Calculated properties

When InBP2 (space group R3m) is calculated with MACE-MPA-0 (machine-learned potential), the C44 is 23.89 GPa.

We ran GGA-PBEsol on ordered W0.5Mo0.5O3 (space group P4cc, No. 103) ((110) in-plane biaxial strain of +2%) and found that its atomic volume is 14 Å3/atom.

We ran GGA-PBEsol on hcp Mg (space group P63/mmc, No. 194) and found that its atomic volume is 22 Å3/atom. Experimentally, it has a volume of 23.79 Å³/atom (diffraction).

When a two-dimensional (2D) nanosheet of MoS4Ta (keeping the MoReS4 lattice) is calculated with GGA-PBE, the electronic density of states near the Fermi level (within about 0.2 eV) is 0.527 states/eV per atom.

When GaTi2 (space group P63/mmc, No. 194) is calculated with TPSS, the electronic density of states near the Fermi level (within about 0.2 eV) is 1.178 states/eV per atom.

When SiGe (space group P3m1) is calculated with Tersoff (force field), the atomic volume is 21 Å3/atom.

When chalcopyrite CuGaSe2 ((001) in-plane biaxial strain of +1%) is calculated with PBE+rVV10L, the calculated E_gap is 0.0 eV. In the lab, unstrained CuGaSe2 (I-42d) shows a band gap of 1.63 eV.

When Nb2S8TiV (space group Cm, No. 8) is calculated with r²SCAN (remark: doubtful: it includes the strain energy of another functional's geometry), the ΔHf is -1.0 eV per atom.

When cubic O3SrTi (space group Pm-3m, No. 221) is calculated with revTPSS, the calculated E_gap is 1.9 eV. Measurements on O3SrTi (Pm-3m) find a band gap of 3.2 eV (bulk).

When ordered GaAs0.8Sb0.2 (space group Imm2, No. 44) ((010) in-plane biaxial strain of +1.5%) is calculated with GGA-PBEsol, the longest As–neighbour distance in the first coordination sphere is 2.502 Å and the ε⊥ (normal to the (010) plane) is -0.724 %.

We ran r2SCAN+D3(BJ) on a two-dimensional (2D) nanosheet of SeTeW (biaxial in-plane strain ε = +1%) (remark: doubtful) and found that its ionization potential (IP) is 5.5 eV.

We ran GGA-PBE on SiC (space group C2/m) and found that its electronic density of states near the Fermi level (within about 0.4 eV) is 0.071 states/eV per atom.

When HfO4Sn (space group P21/m, No. 11) is calculated with r²SCAN (remark: doubtful), the directionally averaged hole effective mass (harmonic mean) is 4.330 mₑ.

When Hf4W3 (space group Imm2) is calculated with PET-OMat-S (machine-learned potential) (remark: without LO-TO splitting), the highest-frequency Γ mode without LO–TO splitting is 170 1/cm.

We ran r²SCAN on L12 Pt3Ti and found that its mean magnitude of the group velocity on the Fermi surface is 3.017 10⁵ m/s.

When B2 MnNi (space group Pm-3m, No. 221) ((110) in-plane biaxial strain of +2.4%) is calculated with GGA-PBE (remark: not the ground state), the calculated E_gap is 0.0 eV. In the lab, unstrained MnNi (L1_0, P4/mmm) shows a band gap of 0 eV (a metal, no gap).

We ran PW91 on O4TiV (space group I-4m2, No. 119) and found that its magnetic moment per atom is 0.2 Bohr magnetons per atom.

When trigonal Te (space group P3121, No. 152) ((0001) in-plane biaxial strain of +2%) is calculated with r2SCAN+D4, the wavenumber of the lowest-lying optical phonon at the Brillouin zone centre (negative if imaginary) is 84.71 1/cm.

When Bi2InO6Sc (space group R-3, No. 148) is calculated with MACE-MPA-0 (machine-learned potential), the C44 is 38.36 GPa, the isotropic Poisson ratio (VRH) is 0.264, the longitudinal acoustic velocity (polycrystalline average) is 4.610 km/s, the polycrystalline transverse sound velocity is 2.609 km/s and the θD from the mean sound velocity is 350.6 K.

When AgNiF4 (space group P21/c) is calculated with PBE+U, the atomic volume is 13 Å3/atom.

We ran GW (G₀W₀@PBE) on beta-O7V2Zn2 ((010) in-plane biaxial strain of +3%) and found that its calculated E_gap is 3.8 eV.

We ran PET-MAD-S 1.6+D3(BJ) (machine-learned potential) on Sc2GaY3N6 (space group Cm) and found that its wavenumber of the lowest-lying optical phonon at the Brillouin zone centre (negative if imaginary) is 121.6 1/cm.

When B4N3P (space group P-43m, No. 215) is calculated with PET-OMAD-S (machine-learned potential), the atomic volume is 7 Å3/atom.

We ran GGA-PBE on Cs4InP4V (space group I222, No. 23) and found that its wavenumber of the lowest-lying optical phonon at the Brillouin zone centre (negative if imaginary) is 29.67 1/cm.

When Ge3N8SiZn4 (space group P1, No. 1) (+2.4% strain applied along the [010] axis) is calculated with PBE+D3(BJ), the electron band mass is 0.23 mₑ.

When Al9Ta2V (space group Fmmm, No. 69) is calculated with MACE-MPA-0 (machine-learned potential), the atomic volume is 15 Å3/atom.

When a two-dimensional (2D) nanosheet of AsBiS3 (keeping the BiSbS3 lattice) is calculated with TPSS, the electron affinity (EA) is 5.0 eV.

We ran SevenNet-l3i5 (machine-learned potential) on Ag7InO4 (space group P2/m, No. 10) and found that its ΔHf is -0.1 eV per atom.

We ran TASK on Al4Te2SeS (space group Pm) (+1% biaxial strain in the (100) plane, other dimensions held) and found that its calculated lowest direct bandgap is 2.424 eV.

When Sr2TiVO6 (space group P4/mmm) is calculated with HSEsol, the magnetic moment per atom is 0.1 Bohr magnetons per atom.

We ran GGA-PBE on FeIrNi2 (space group Pmm2) (at 6 GPa) and found that its atomic volume is 12 Å3/atom.

When ReS9TeW (space group P3m1, No. 156) is calculated with GGA-PBE (remark: doubtful: the average over energy may be far from the value at the Fermi level itself, and can even change the other way), the electronic density of states near the Fermi level (within about 0.4 eV) is 0.468 states/eV per atom.